{"compound": "antiperovskite Mg3NSb", "method": "DFT (r2SCAN)", "lattice thermal conductivity at 300 K, averaged over x, y and z [W/mK]": 9.155, "average κ_L at 300 K (isotopically pure) [W/mK]": 9.411}
{"compound": "orthorhombic B5N3PAs", "space_group": "Imm2, No. 44", "system": "external pressure of 6 GPa", "method": "PET-OMat-S (machine-learned potential)", "lattice thermal conductivity at 300 K, averaged over x, y and z [W/mK]": 77.91, "average κ_L at 300 K (isotopically pure) [W/mK]": 81.94}
{"compound": "rhombohedral Al3Ga3InP7", "space_group": "R3m, No. 160", "method": "DFT (r2SCAN)", "remark": "doubtful", "lattice thermal conductivity at 300 K, averaged over x, y and z [W/mK]": 32.24, "κ_L perpendicular to c at 300 K [W/mK]": 39.81, "average κ_L at 300 K (isotopically pure) [W/mK]": 32.96}
{"compound": "Rb2HgO2", "space_group": "I4/mmm", "system": "-1% biaxial strain in the (110) plane", "method": "PET-OMat-S+D3(BJ) (machine-learned potential)", "lattice thermal conductivity at 300 K, averaged over x, y and z [W/mK]": 1.812, "κ_L perpendicular to c at 300 K [W/mK]": 1.389, "lattice thermal conductivity in the c direction at 300 K [W/mK]": 2.658, "average κ_L at 300 K (isotopically pure) [W/mK]": 1.817}
{"compound": "orthorhombic HfMg2O4", "space_group": "Pbam, No. 55", "method": "DFT (PBEsol)", "remark": "doubtful", "lattice thermal conductivity at 300 K, averaged over x, y and z [W/mK]": 6.072, "average κ_L at 300 K (isotopically pure) [W/mK]": 6.110}
{"compound": "tetragonal GeSi4C4Sn", "space_group": "I-4, No. 82", "system": "[001] axis strained uniaxially by -0.75%", "method": "PET-OMat-S+D3(BJ) (machine-learned potential)", "lattice thermal conductivity at 300 K, averaged over x, y and z [W/mK]": 75.86, "κ_L perpendicular to c at 300 K [W/mK]": 78.20, "lattice thermal conductivity in the c direction at 300 K [W/mK]": 71.19, "average κ_L at 300 K (isotopically pure) [W/mK]": 86.30}
{"compound": "tetragonal Cd2TeS", "space_group": "P-4m2, No. 115", "method": "DFT (r2SCAN)", "lattice thermal conductivity at 300 K, averaged over x, y and z [W/mK]": 4.964, "κ_L perpendicular to c at 300 K [W/mK]": 5.318, "lattice thermal conductivity in the c direction at 300 K [W/mK]": 4.256, "average κ_L at 300 K (isotopically pure) [W/mK]": 5.055}
{"compound": "SnSi7", "space_group": "Pmm2", "method": "PET-OMAD-S (machine-learned potential)", "lattice thermal conductivity at 300 K, averaged over x, y and z [W/mK]": 28.43, "average κ_L at 300 K (isotopically pure) [W/mK]": 30.22}
{"compound": "tetragonal ZnMg4O5", "space_group": "I4/mmm, No. 139", "system": "ε_biax = +1.2% in the (001) plane", "method": "PET-OMat-S+D3(BJ) (machine-learned potential)", "lattice thermal conductivity at 300 K, averaged over x, y and z [W/mK]": 16.49, "κ_L perpendicular to c at 300 K [W/mK]": 18.34, "average κ_L at 300 K (isotopically pure) [W/mK]": 17.09}
{"compound": "orthorhombic SnPb", "space_group": "Pmna, No. 53", "method": "DFT (r2SCAN)", "remark": "doubtful; metallic, and in good metals electrons carry most of the heat; the lattice part leaves out scattering by electrons, so may be too high", "lattice thermal conductivity at 300 K, averaged over x, y and z [W/mK]": 1.175, "average κ_L at 300 K (isotopically pure) [W/mK]": 1.181}
{"compound": "tetragonal CdZnO2", "space_group": "P-4m2, No. 115", "method": "PET-MAD-S 1.6 (machine-learned potential)", "lattice thermal conductivity at 300 K, averaged over x, y and z [W/mK]": 20.40, "κ_L perpendicular to c at 300 K [W/mK]": 23.30, "lattice thermal conductivity in the c direction at 300 K [W/mK]": 14.61, "average κ_L at 300 K (isotopically pure) [W/mK]": 21.77}
{"compound": "hexagonal BaLiP", "space_group": "P63/mmc, No. 194", "method": "DFT (r2SCAN)", "lattice thermal conductivity at 300 K, averaged over x, y and z [W/mK]": 3.148, "κ_L perpendicular to c at 300 K [W/mK]": 3.322, "lattice thermal conductivity in the c direction at 300 K [W/mK]": 2.801, "average κ_L at 300 K (isotopically pure) [W/mK]": 3.178}
{"compound": "hexagonal barium oxide", "space_group": "P63/mmc, No. 194", "system": "external pressure of 2 GPa", "method": "PET-OMAD-S (machine-learned potential)", "lattice thermal conductivity at 300 K, averaged over x, y and z [W/mK]": 5.836, "κ_L perpendicular to c at 300 K [W/mK]": 5.373, "lattice thermal conductivity in the c direction at 300 K [W/mK]": 6.763, "average κ_L at 300 K (isotopically pure) [W/mK]": 5.851, "measured": "BaO (Fm-3m) at ambient pressure: thermal conductivity 3 W/(m K) (ceramic, 298 K), thermal conductivity 2.3 W/(m K) (300 K), thermal conductivity 3 W/(m K) (300 K, experimental value quoted from Landolt-Börnstein)"}
{"compound": "monoclinic strontium peroxide", "space_group": "C2/c, No. 15", "method": "PET-OMat-S (machine-learned potential)", "lattice thermal conductivity at 300 K, averaged over x, y and z [W/mK]": 5.402, "average κ_L at 300 K (isotopically pure) [W/mK]": 5.413}
{"compound": "tetragonal LaVO4", "space_group": "I41/amd", "method": "DFT (PBEsol)", "lattice thermal conductivity at 300 K, averaged over x, y and z [W/mK]": 7.699, "κ_L perpendicular to c at 300 K [W/mK]": 6.813, "lattice thermal conductivity in the c direction at 300 K [W/mK]": 9.471, "average κ_L at 300 K (isotopically pure) [W/mK]": 7.705}
{"compound": "cubic magnesium telluride", "space_group": "F-43m, No. 216", "method": "DFT (r2SCAN)", "lattice thermal conductivity at 300 K, averaged over x, y and z [W/mK]": 19.15, "average κ_L at 300 K (isotopically pure) [W/mK]": 20.34}
{"compound": "hexagonal zinc telluride", "space_group": "P63mc, No. 186", "method": "PET-MAD-S 1.6 (machine-learned potential)", "lattice thermal conductivity at 300 K, averaged over x, y and z [W/mK]": 24.47, "κ_L perpendicular to c at 300 K [W/mK]": 24.47, "lattice thermal conductivity in the c direction at 300 K [W/mK]": 24.48, "average κ_L at 300 K (isotopically pure) [W/mK]": 25.62, "measured": "ZnTe (F-43m): thermal conductivity 18 W/(m K) (300 K), thermal conductivity 0.18 W/(cm K) (300 K, lattice part); ZnTe (cubic, F-43m): thermal conductivity 0.18 W/(cm K) (300 K)"}
{"compound": "trigonal CaNa2O2", "space_group": "P-3m1, No. 164", "method": "DFT (r2SCAN)", "lattice thermal conductivity at 300 K, averaged over x, y and z [W/mK]": 7.114, "κ_L perpendicular to c at 300 K [W/mK]": 7.719, "lattice thermal conductivity in the c direction at 300 K [W/mK]": 5.904, "average κ_L at 300 K (isotopically pure) [W/mK]": 7.141}
{"compound": "Zn2SSe", "space_group": "P3m1", "system": "+1% biaxial strain in the (0001) plane", "method": "PET-OMAD-S (machine-learned potential)", "lattice thermal conductivity at 300 K, averaged over x, y and z [W/mK]": 15.59, "κ_L perpendicular to c at 300 K [W/mK]": 16.59, "lattice thermal conductivity in the c direction at 300 K [W/mK]": 13.59, "average κ_L at 300 K (isotopically pure) [W/mK]": 16.32}
{"compound": "orthorhombic Al2GaN3", "space_group": "Imm2, No. 44", "system": "external pressure of 3 GPa", "method": "PET-MAD-S 1.6 (machine-learned potential)", "lattice thermal conductivity at 300 K, averaged over x, y and z [W/mK]": 116.3, "average κ_L at 300 K (isotopically pure) [W/mK]": 122.6}
{"compound": "alpha-Sn", "space_group": "Fd-3m", "system": "+3% biaxial strain in the (001) plane", "method": "DFT (r2SCAN)", "lattice thermal conductivity at 300 K, averaged over x, y and z [W/mK]": 20.63, "κ_L perpendicular to c at 300 K [W/mK]": 21.63, "lattice thermal conductivity in the c direction at 300 K [W/mK]": 18.61, "average κ_L at 300 K (isotopically pure) [W/mK]": 21.71, "measured": "unstrained Sn (I41/amd): thermal conductivity 0.64 W/(cm K), or 64 W/(m K) (293 K), thermal conductivity 74 W/(m K) (in the basal plane, 300 K); unstrained Sn (β (white tin), I41/amd): thermal conductivity 0.527 W/(cm K), or 52.7 W/(m K) (single crystal, along c, 273.2 K)"}
{"compound": "coloradoite (mercury telluride)", "system": "[111] axis strained uniaxially by +3%", "method": "DFT (r2SCAN)", "remark": "doubtful: two programs disagree under PBEsol", "lattice thermal conductivity at 300 K, averaged over x, y and z [W/mK]": 1.159, "average κ_L at 300 K (isotopically pure) [W/mK]": 1.161, "measured": "unstrained HgTe (F-43m): thermal conductivity 0.02 W/(cm K)"}
{"compound": "orthorhombic Al5InSb6", "space_group": "C222, No. 21", "method": "PET-OMat-S+D3(BJ) (machine-learned potential)", "lattice thermal conductivity at 300 K, averaged over x, y and z [W/mK]": 15.31, "average κ_L at 300 K (isotopically pure) [W/mK]": 15.44}
{"compound": "tetragonal Mg2BaSb2", "space_group": "I4/mmm, No. 139", "method": "PET-MAD-S 1.6 (machine-learned potential)", "lattice thermal conductivity at 300 K, averaged over x, y and z [W/mK]": 2.348, "κ_L perpendicular to c at 300 K [W/mK]": 2.816, "lattice thermal conductivity in the c direction at 300 K [W/mK]": 1.410, "average κ_L at 300 K (isotopically pure) [W/mK]": 2.497}
{"compound": "beta-cristobalite SiO2", "space_group": "I-42d", "method": "DFT (PBEsol)", "remark": "doubtful: two programs disagree under PBEsol", "lattice thermal conductivity at 300 K, averaged over x, y and z [W/mK]": 10.20, "κ_L perpendicular to c at 300 K [W/mK]": 10.53, "lattice thermal conductivity in the c direction at 300 K [W/mK]": 9.546, "average κ_L at 300 K (isotopically pure) [W/mK]": 10.22, "measured": "SiO2 (amorphous, fused quartz glass): thermal conductivity 1.4 W/(m K); SiO2 (low quartz, P3121): thermal conductivity 6.5 W/(m K) (single crystal, in the basal plane, 298 K); SiO2 (quartz, P3121): thermal conductivity 10 W/(m K) (single crystal, along c, 300 K)"}
{"compound": "β-strontium cyanamide", "method": "DFT (PBEsol)", "remark": "doubtful", "lattice thermal conductivity at 300 K, averaged over x, y and z [W/mK]": 9.406, "κ_L perpendicular to c at 300 K [W/mK]": 9.090, "lattice thermal conductivity in the c direction at 300 K [W/mK]": 10.04, "average κ_L at 300 K (isotopically pure) [W/mK]": 9.440}
{"compound": "tetragonal Zn3MgO4", "space_group": "P-4m2, No. 115", "system": "ε_biax = +1% in the (001) plane", "method": "DFT (r2SCAN)", "lattice thermal conductivity at 300 K, averaged over x, y and z [W/mK]": 31.59, "κ_L perpendicular to c at 300 K [W/mK]": 34.77, "lattice thermal conductivity in the c direction at 300 K [W/mK]": 25.23, "average κ_L at 300 K (isotopically pure) [W/mK]": 34.10}
{"compound": "rhombohedral tungsten disulfide", "system": "ε_biax = +1.5% in the (0001) plane", "method": "PET-OMat-S+D3(BJ) (machine-learned potential)", "lattice thermal conductivity at 300 K, averaged over x, y and z [W/mK]": 113.5, "κ_L perpendicular to c at 300 K [W/mK]": 168.8, "lattice thermal conductivity in the c direction at 300 K [W/mK]": 2.771, "average κ_L at 300 K (isotopically pure) [W/mK]": 156.2, "measured": "unstrained WS2 (P63/mmc): thermal conductivity 53 W/(m K) (bilayer), thermal conductivity 124 W/(m K) (in the basal plane, 295 K), thermal conductivity 2.9 W/(m K) (along c, 295 K, frequency-domain thermoreflectance)"}
{"compound": "wurtzite MgSe", "space_group": "P63mc", "method": "DFT (r2SCAN)", "lattice thermal conductivity at 300 K, averaged over x, y and z [W/mK]": 25.40, "κ_L perpendicular to c at 300 K [W/mK]": 24.30, "lattice thermal conductivity in the c direction at 300 K [W/mK]": 27.61, "average κ_L at 300 K (isotopically pure) [W/mK]": 28.17}
{"compound": "TiSnO4", "space_group": "I-4m2", "system": "1 + 1 superlattice", "method": "DFT (r2SCAN)", "remark": "doubtful: two programs disagree under PBEsol", "lattice thermal conductivity at 300 K, averaged over x, y and z [W/mK]": 11.17, "κ_L perpendicular to c at 300 K [W/mK]": 13.65, "lattice thermal conductivity in the c direction at 300 K [W/mK]": 6.200, "average κ_L at 300 K (isotopically pure) [W/mK]": 11.26}
{"compound": "tetragonal Zn2MgO3", "space_group": "I4/mmm, No. 139", "system": "external pressure of 3 GPa", "method": "PET-MAD-S 1.6 (machine-learned potential)", "lattice thermal conductivity at 300 K, averaged over x, y and z [W/mK]": 16.02, "κ_L perpendicular to c at 300 K [W/mK]": 17.34, "average κ_L at 300 K (isotopically pure) [W/mK]": 16.34}
{"compound": "wurtzite zinc sulphide", "system": "external pressure of 6 GPa", "method": "PET-OMat-S (machine-learned potential)", "lattice thermal conductivity at 300 K, averaged over x, y and z [W/mK]": 40.09, "κ_L perpendicular to c at 300 K [W/mK]": 39.36, "lattice thermal conductivity in the c direction at 300 K [W/mK]": 41.54, "average κ_L at 300 K (isotopically pure) [W/mK]": 46.48, "measured": "ZnS (F-43m) at ambient pressure: thermal conductivity 27 W/(m K) (300 K); ZnS (cubic, F-43m) at ambient pressure: thermal conductivity 0.27 W/(cm K) (300 K); ZnS (wurtzite, P63mc) at ambient pressure: thermal conductivity 27 W/(m K) (in the basal plane)"}